According to LDA, Ge3Si2C (space group Imm2, orthorhombic) has a theoretical VBM–CBM gap of 0.0 eV.

According to HSE06, AlTaO4 (space group P-4m2, tetragonal) has a theoretical VBM–CBM gap of 4.6 eV.

According to rev-vdW-DF2, Pb4SSe2Te (space group Pmm2) has a theoretical VBM–CBM gap of 0.2 eV.

At the vdW-DF-C09 level, SrBr2 (space group P4_2/mnm, tetragonal) shows a theoretical VBM–CBM gap of 4.8 eV.

According to HSE06@PBE, stishovite (SiO2) (space group P42/mnm) has a theoretical VBM–CBM gap of 7.2 eV. In experiments on SiO2 (P42/mnm), the optical gap is 8.75 eV (single crystal, 290 K, optical absorption threshold).

At the r2SCAN level, ordered YSc0.5Ga0.5N2 (space group R-3m, rhombohedral) (-1.5% [1-100] uniaxial strain) shows a theoretical VBM–CBM gap of 1.0 eV.

At the GW (G0W0 from PBE) level, WO2 (space group P6_3/mmc, hexagonal) shows a theoretical VBM–CBM gap of 1.7 eV.

According to PBE, Hf3W3Ga2 (space group R32, rhombohedral) ((0001) biaxial strain, ε = +0.5%) has a theoretical VBM–CBM gap of 0.0 eV.